| crystal | space group | system | functional | remark | result | measured |
|---|---|---|---|---|---|---|
| L21 Ni2ZrAl | - | - | r2SCAN | - | ρ 6.95 g/cc; signed distance to the hull of all other phases (positive above) 31 meV atom⁻¹; cohesive energy per atom 5.25 eV per atom; Fermi-level density of states 0.78 per eV per atom | - |
| BaReO3Cl3 | P31c | - | r2SCAN+rVV10 | - | V/N 23 Å3/atom | - |
| BaOsO3 | Pm-3m | - | r2SCAN | - | ρ 9.54 g/cc; signed distance to the hull of all other phases (positive above) 92 meV atom⁻¹; cohesive energy per atom 5.64 eV per atom; Fermi-level density of states 0.31 per eV per atom | - |
| NpPd2Si2 | I4/mmm | - | r2SCAN | - | formation energy per atom -0.8 eV per atom | - |
| CaMg2GaN3 | P6_3/mmc | - | HSE06 | - | computed band gap Eg 1.1 eV | - |
| CsBaBiPoO6 | F-43m | - | HSE06 | - | formation energy per atom -1.4 eV per atom | - |
| Ag3NdTe3 | R-3 | no spin | PBE | 4f levels left out | computed minimum vertical gap between the valence and conduction bands 1.03 eV | - |
| K2MnTiSe4 | I-42m | - | r2SCAN | - | ρ 3.79 g/cc; cohesive energy per atom 3.77 eV per atom | - |
| ReCoNi2 | Pmmn | - | r2SCAN | - | ρ 13.23 g/cc; signed distance to the hull of all other phases (positive above) 106 meV atom⁻¹; cohesive energy per atom 5.34 eV per atom; Fermi-level density of states 0.57 per eV per atom | - |
| Cu4Sc2S5 | Cmc2_1 | - | r2SCAN | - | formation energy per atom -1.1 eV per atom | - |
| MnRhPd | P4/nmm | - | r2SCAN | - | net magnetization 0.0 μB per atom | - |
| Cs2Sr4I9 | P-1 | - | HSE06 | - | computed band gap Eg 0.8 eV | - |
| AlZrO2N | R3m | - | r2SCAN | - | computed band gap Eg 3.3 eV | - |
| KAlO2 | I-42d | - | an optimally tuned hybrid (PBE-based) | - | computed Eg,dir − Eg,fund (OT hybrid functional) 0.00 eV; tuned short-range exact-exchange mixing parameter 34.9 %; Wannier function spread (tuning orbital) 2.25 Å² | - |
| Li2Ag2SiTe4 | Ccce | - | r2SCAN | - | computed band gap Eg 1.6 eV | - |
| LiInSnF6 | Pc | - | r2SCAN | - | formation energy per atom -2.7 eV per atom | - |
| Ag2BeSiS4 | I-4 | - | r2SCAN | - | net magnetization 0.0 μB per atom | - |
| LaAcMo2N6 | Pc | - | r2SCAN+D4 | - | V/N 13 Å3/atom | - |
| CsLiSO4 | P31c | - | r2SCAN0 | - | V/N 16 Å3/atom | CsLiSO4 (Pnma): volume 16.25 Å³/atom (diffraction) |
| Cs2LiVF6 | P-3m1 | - | r2SCAN+U | - | computed band gap Eg 1.8 eV | - |
| Be2HBO3F2 | P1 | - | HSE06 | - | computed band gap Eg 8.0 eV | - |
| Gd2Pt17 | R-3m | - | PBE | - | formation energy per atom -0.4 eV per atom | - |
| Mg5CdPb3 | P3m1 | - | r2SCAN | - | formation energy per atom -0.1 eV per atom | - |
| CuCoMnO4 | Imma | - | r2SCAN | - | computed minimum vertical gap between the valence and conduction bands 0.61 eV | - |
| SrEuMgNbO6 | Cm | - | r2SCAN | - | ρ 6.06 g/cc; signed distance to the hull of all other phases (positive above) 40 meV atom⁻¹; cohesive energy per atom 6.04 eV per atom | - |
| Tl2CdF4 | I4/mmm | - | the Bethe-Salpeter equation (on r2SCAN's bands) | - | lowest singlet exciton binding energy from the Bethe–Salpeter equation 0.750 eV | - |
| FeTaO4 | I4_1md | - | HSE06 | - | computed band gap Eg 3.5 eV | - |
| ScOsPdAl | F-43m | - | r2SCAN | - | G 83 GPa; Young's modulus E 215 GPa | - |
| TlCoBr3 | R-3c | transition: Néel | PBE+U linear response | - | Curie-Weiss temperature from linear response -280 K; spin-wave bandwidth (linear response) 46 meV; magnon velocity vm calculated by the linear-response method 20.9 km/s | - |
| ScCoCuAl | F-43m | - | r2SCAN | - | net magnetization 0.0 μB per atom | - |
| ZnBe2O3 | Imm2 | - | r2SCANh | - | net magnetization 0.0 μB per atom | - |
| Na7Fe2O2Cl9 | Immm | - | r2SCAN+U+rVV10 | - | maximum magnetic moment on an individual atom 3.91 μB; saturation magnetisation μ_0M_s 0.00 T; energy gain of the FM state over the most stable alternative spin configuration -100 meV per magnetic atom | - |